Calculations on ZrMoN2 (R-3m) with r²SCAN yield a mean atomic volume of 11 Å³ per atom. With r²SCAN, we obtain for orthorhombic chromium monoboride (spin polarisation off) a mean atomic volume of 8 Å³ per atom. Experiment gives CrB (Cmcm) a volume of 8.50 Å³/atom (diffraction). Calculations on Hf3Ir2In3 (No. 189) with r²SCAN yield a mean atomic volume of 20 Å³ per atom. Calculations on PbCu3O6 (No. 65) with r²SCAN yield a mean atomic volume of 11 Å³ per atom. Calculations on ordered Sr0.8Ca0.2O (No. 166) with HSE06 yield a mean atomic volume of 16 Å³ per atom. With r²SCAN, we obtain for GdZnIn (No. 194) a mean atomic volume of 23 Å³ per atom. With r2SCAN+U, we obtain for In11RhMo12O48 (Cmmm) a mean atomic volume of 12 Å³ per atom. Calculations on SrAl2O4 (P21) with r2SCANh yield a mean atomic volume of 14 Å³ per atom. In experiments on it, the volume is 13.71 Å³/atom (diffraction). With r²SCAN, we obtain for MgTiN2 (R-3m) a mean atomic volume of 10 Å³ per atom. With r2SCAN+rVV10, we obtain for InP (indium monophosphide) a mean atomic volume of 26 Å³ per atom. In experiments on InP (F-43m), the volume is 25.03 Å³/atom (diffraction). With r²SCAN, we obtain for HfZr2C2 (No. 15) a mean atomic volume of 15 Å³ per atom. With r²SCAN, we obtain for Ti3Cu4Al2 (P-3m1) a mean atomic volume of 14 Å³ per atom. With r2SCAN+rVV10, we obtain for BaSr2Y2Cu2PtO10 (Cm) a mean atomic volume of 14 Å³ per atom. With r²SCAN, we obtain for LaY3S6 (No. 11) a mean atomic volume of 24 Å³ per atom. Calculations on Bi17In6AsO36 (No. 1) with r2SCANh yield a mean atomic volume of 16 Å³ per atom. With HSE06, we obtain for NdBiAl2O6 (No. 44) a mean atomic volume of 11 Å³ per atom. Calculations on Bi17In6GaO36 (No. 1) with r2SCANh yield a mean atomic volume of 16 Å³ per atom. With r²SCAN, we obtain for Tl2CdTe2 (P21/c) a mean atomic volume of 35 Å³ per atom. With HSEsol, we obtain for CaMg3Cd12Te16 (No. 217) a mean atomic volume of 34 Å³ per atom. Calculations on CsMoN2 (No. 57) with r²SCAN yield a mean atomic volume of 20 Å³ per atom. Calculations on Cs2NaMoCl6 double perovskite (No. 225) with r2SCAN+U+rVV10 yield a mean atomic volume of 28 Å³ per atom. Calculations on La7Ga16HfO36 (P1) with r²SCAN yield a mean atomic volume of 13 Å³ per atom. Calculations on TaAu8 (I4/mmm) with r²SCAN yield a mean atomic volume of 18 Å³ per atom. With HSE06+D3, we obtain for pyrochlore bismuth tin oxide a mean atomic volume of 13 Å³ per atom. Calculations on Ba2PbO3 (No. 14) with r²SCAN yield a mean atomic volume of 21 Å³ per atom. With r2SCAN+rVV10, we obtain for Mg7Cd16Zn8WSe32 (P1) a mean atomic volume of 26 Å³ per atom. Calculations on BaPt2Sb2 (No. 12) with r²SCAN yield a mean atomic volume of 24 Å³ per atom. With r²SCAN, we obtain for D03 TbMg3 a mean atomic volume of 24 Å³ per atom. When it is measured, the volume is 24.27 Å³/atom (diffraction). With r²SCAN, we obtain for Sc4GeTe4 (No. 12) a mean atomic volume of 27 Å³ per atom. With r²SCAN, we obtain for Ag2MgSiS4 (No. 7) a mean atomic volume of 22 Å³ per atom. Calculations on Ag2ZnSnTe3S (Cm) with r2SCAN+rVV10 yield a mean atomic volume of 29 Å³ per atom. With r2SCAN+rVV10, we obtain for TlLaHfO4 (No. 129) a mean atomic volume of 16 Å³ per atom.